Computed values

Within PBE, Mn3IrAl3Sn (P-6m2) is found to have a DOS within ~0.2 eV of EF of 0.683 states/eV per atom, a spin polarisation in the vicinity of the Fermi level of -29.71 % and a max. atomic spin moment ms of 1.925 μB.

Within PBE, L12 Au3Ni (2 GPa) is found to have an atomic volume of 16 Å3/atom.

Hg4SSe3 (P3m1) was studied in r2SCANh (remark: doubtful: the k-mesh, or the interpolation on it, may be too coarse), where its theoretical band-gap energy equals 0.3 eV.

Within PBEsol, SbAlP2 (Cm) is found to have an E_f of -0.1 eV/atom.

Within SevenNet-l3i5 (machine-learned potential), Sn2GeSi3N8 (Pm) is found to have an atomic volume of 13 Å3/atom.

BaSrHf2O6 (P4/mmm) (uniaxially strained by -0.5% along [001]) was studied in r2SCAN, where its electron effective mass equals 0.48 m_e.

zirconium oxide (ZrO2) (P42/nmc) was studied in PET-OMat-S+D3(BJ) (machine-learned potential), where its bulk modulus B equals 180 GPa. When ZrO2 (ZrO2 type, 7-coordinated, P21/c) is measured, the bulk modulus is 210 GPa.

Zr3SiO8 (P-43m) was studied in PBEsol, where its atomic volume equals 10 Å3/atom.

Within PBE, CaCdF4 (P4/mmm) (-1.6% biaxial strain in the (100) plane) (remark: doubtful) is found to have a frequency of the lowest Γ-point optical mode (negative values denote imaginary frequencies) of 100.1 1/cm.

Within PBE+D3(BJ), Mo4SSe7 (Cm) (uniaxially strained by -1.6% along [010]) is found to have an atomic volume of 19 Å3/atom.

Pb2TiSnO6 (I4/m) was studied in LDA, where its atomic volume equals 12 Å3/atom.

Within Stillinger-Weber (force field), Hg4SSeTe2 (R3m) is found to have a C44 of 15.23 GPa, a polycrystalline Poisson's ratio ν (Hill average) of 0.350, an aggregate compressional wave velocity VP of 2.945 km/s, a S-wave velocity of the polycrystalline material of 1.415 km/s and a Debye temperature ΘD from the average sound velocity of 152.5 K.

Within PBE, Pb7S4Se3 (R3m) is found to have a theoretical band-gap energy of 0.6 eV.

Within PBEsol, NiCu8Sb3 (I-4m2) (uniaxially strained by -0.5% along [001]) is found to have a theoretical band-gap energy of 0.0 eV.

NbW2MoS8 (Pmm2) ((010) biaxial strain, ε = +1%) was studied in GFN1-xTB (tight binding), where its atomic volume equals 17 Å3/atom.

GaLu3O6 (R3) was studied in LAK (remark: doubtful: it includes the strain energy of another functional's geometry), where its E_f equals -3.4 eV/atom.

Ag4FCl3 (P4/mmm) ((110) biaxial strain, ε = -1%) was studied in PBEsol, where its atomic volume equals 19 Å3/atom.

Within MACE-MPA-0 (machine-learned potential), calcite-type GaBO3 (R-3c) is found to have an atomic volume of 9 Å3/atom. In the lab, it shows a volume of 8.53 Å³/atom (100 K, diffraction).

Within PET-MAD-S 1.6 (machine-learned potential), Rb3Ca2Cl7 (I4/mmm) ((110) biaxial strain, ε = -1%) is found to have a strain energy per atom of 0.783 meV/atom and an average in-plane normal stress (+ tensile, − compressive) of -0.386 GPa.

Within PBEsol, beta-FeP4 (C2/c) is found to have a theoretical smallest direct gap of 0.922 eV. In the lab, FeP4 (monoclinic, P21/c) shows a band gap of 0.32 eV (300 K, thermal gap, twice the resistivity activation energy, resistivity vs temperature).

W2MoS5Se (Cm) was studied in PBE, where its hole effective mass (harmonic mean over directions) equals 0.669 m_e.

Cu2GaScO4 (P-3m1) was studied in r2SCAN, where its E_f equals -2.0 eV/atom.

NbHf3Se2Te6 (P3m1) was studied in rev-vdW-DF2, where its DOS within ~0.4 eV of EF equals 0.495 states/eV per atom.

Sn3C2Ge (I-4m2) (uniaxially strained by -1% along [110]) was studied in PBE+D3(BJ), where its strain energy per atom equals 0.634 meV/atom and its uniaxial normal stress (compression negative) equals -0.949 GPa.

CuAu-ordered Ga2SbAs was studied in HSE06, where its theoretical band-gap energy equals 0.7 eV. When GaAs0.5Sb0.5 (alloy, F-43m) is measured, the band gap is 0.81 eV.

Within PET-OMAD-S (machine-learned potential), B32 LiZn is found to have a G_Hill of 27.67 GPa, a Hill Young's modulus EH of 69.45 GPa, a C11 of 63.04 GPa, a C12 of 39.35 GPa, a C44 of 48.25 GPa and a polycrystalline Poisson's ratio ν (Hill average) of 0.255.

BaSrRu2O6 (P4/mmm) was studied in SevenNet-0 (machine-learned potential), where its frequency of the lowest Γ-point optical mode (negative values denote imaginary frequencies) equals 61.35 1/cm.

BSbO4 (I41/amd) was studied in PBEsol, where its bulk modulus B equals 220 GPa.

IrCu2 (I4/mmm) ((110) biaxial strain, ε = -0.5%) was studied in PBEsol, where its DOS within ~0.2 eV of EF equals 0.904 states/eV per atom, its Fermi-surface average of vF equals 3.722 10⁵ m/s and its strain energy per atom equals 0.776 meV/atom.

Within PBEsol, Sn3Bi2 (P-3m1) is found to have an E_f of 0.1 eV/atom.

Within PET-MAD-S 1.6 (machine-learned potential), Ga2NP (P3m1) is found to have an atomic volume of 16 Å3/atom.

Within PET-OMat-S (machine-learned potential), hafnium dioxide (HfO2) (P42/nmc) (uniaxial strain ∥ [001]: +2%, transverse dimensions constant) (remark: without LO-TO splitting) is found to have a highest phonon wavenumber at q = 0 (without LO–TO splitting) of 656 1/cm. Experimentally, unstrained HfO2 (P21/c) has a highest zone-centre phonon of 773 cm⁻¹ (Raman scattering).